Calculated properties

compound & symmetry & case & method & volume per atom [Å3/atom] & experiment \\
\hline
NbHf$_{3}$CN$_{3}$ & P4/mmm, No. 123 & - & DFT (LDA) & 11.1 & - \\
TaBiBa$_{2}$O$_{6}$ & C2/m, No. 12 & -1% uniaxial strain along [001] & DFT-r2SCAN & 15.7 & - \\
Cu$_{5}$La & F$\bar{4}$3m, No. 216 & - & SOGGA & 14.6 & - \\
MoScC$_{2}$ & P6$_{3}$/mmc, No. 194 & - & DFT-PBEsol & 10.8 & - \\
RhPt$_{2}$ & P$\bar{3}$m1, No. 164 & - & DFT (LDA) & 14.3 & - \\
AlAsO4 & Cmmm & - & DFT-PBEsol & 9.1 & AlAsO4 (P3121): volume 13.68 Å³/atom (diffraction) \\
Hg$_{2}$PbTeSSe & P2$_{1}$, No. 4 & - & DFT-r2SCAN & 31.8 & - \\
Cu$_{3}$AsTe$_{4}$ & I$\bar{4}$2m, No. 121 & - & DFT-r2SCAN & 26.5 & - \\